Simulation summary

crystal; symmetry; case; functional; remark; net magnetic moment μ [Bohr magnetons per atom]; observed
NiFe2Mn (110) surface; P4/mmm; thickness t = 3.4 Å; LDA; -; 2.22; -
MnRh; Pm-3m; (110) surface, 12.5 Å film; LDA; -; 1.91; -
Fe; -; (110)-oriented slab, thickness of about 10 Å, with substitution of the outermost Fe by Co; PBE; -; 2.24; -
VTaTe5Se3; P1; -; PBE; -; 0.06; -
PtCo; -; (110)-oriented slab, thickness of about 11 Å, with substitution of the outermost Pt by Al; WC; -; 0.84; -
hcp Ni (0001) surface; -; thickness t = 12.3 Å; PBEsol; -; 0.64; -
GdPtBi; F-43m; -; PBE; -; 2.33; saturation moment per atom = 2.167 μB (single crystal, in a saturating field, 1.4 K, high-field magnetisation)
NiAs-type CrSb (10-10) surface; P63/mmc; thickness t = 13.7 Å; PBEsol; -; 1.38; -
Ni2FeMn (100) surface; I-4m2; thickness t = 5.3 Å; PBE; -; 1.96; -
NiCs2O2 (110) surface; I4/mmm; thickness t = 12.3 Å; PBEsol; -; 0.40; -
Fe2SeTe (100) surface; Pmmn; thickness t = 7.8 Å; vdW-DF-cx; -; 0.66; -
ZnMnTe2 (11-20) surface; R3m; thickness t = 6.5 Å; PBE; not the ground state; 1.25; -
perovskite ScGdO3 (100) surface; -; thickness t = 11.5 Å; HSE06; -; 1.40; -
B20 MnSi (001) surface; P213; thickness t = 8.9 Å; r²SCAN; -; 1.02; -
Pb2TiBeCa (100) surface; P4/nmm; thickness t = 9.0 Å; PBE; -; 0.00; -
CoFe3B2; Fmm2; -; PBE; -; 1.06; -
MnFe2; P-3m1; (0001) surface, 9.5 Å film; PBEsol; doubtful; 1.24; -
TaMn; Cmmm; -; PW91; -; 0.35; -
corundum V2O3; -; -; LDA; -; 0.43; -
Co3La2 (110) surface; Cmce; thickness t = 4.3 Å; r²SCAN; -; 0.54; -
CrSBr; Pmmn; freestanding sheet, layer count 2; rSCAN; -; 1.00; -
CeCu2Ge2; I4/mmm; -; r²SCAN; -; 0.13; -
VOCl; Pmmn; -; PBE+D3(BJ); -; 0.67; -
TiVO4; Cmmm; -; vdW-DF; -; 0.17; -